Computed values

SnTiSrBaO6 in Pmmm by GGA-PBE → hole effective mass (harmonic mean over directions) 1.123 m₀, maximum zone-centre phonon frequency ω_max of the modelled cell 706.3 cm-1
MoSiC2 in P6_3mc by GGA-PBEsol → cell parameter a 3.092 Å, lattice parameter c 11.10 Å
Sn2GeSiO8 in I-4 by SevenNet-l3i5 (machine-learned potential) → average volume per atom 10.5 Å3/atom
Pb4SeS3, sheet by GGA-PBE (remark: doubtful) → CBM depth below vacuum 4.70 eV
wurtzite ZnSe in P63mc, (11-20) surface, 4.0 Å film by GGA-PBE → valence band maximum below the vacuum level 6.03 eV; vs experimental value: ZnSe (phase not stated): ionisation energy 6.82 eV (photothreshold)
LuCl3 in C2/m by PBE+D3(BJ) → ρ_calc 4.059 g/cm^3, mean nearest-neighbour distance 2.594 Å, cell parameter a 6.678 Å, lattice constant b 11.53 Å, lattice parameter c 6.375 Å, conventional-cell β 110.3 °; vs experimental value: density 3.98 g/cm³ (monoclinic, 298 K, X-ray density), a = 6.7, b = 11.607, c = 6.396 Å (powder, synchrotron X-ray diffraction, on the paper's own axes)
CuSrBaO3 in Imm2, (0 1 0) surface plane, 8.0 Å thin film by DFT-LDA → CBM depth below vacuum 2.87 eV
4H-Cu in P6_3/mmc, (0001) surface plane, 10.5 Å thin film by PBE+D4 → calculated E_g 0.00 eV; vs experimental value: bulk Cu (Fm-3m): band gap 0 eV (a metal, no gap)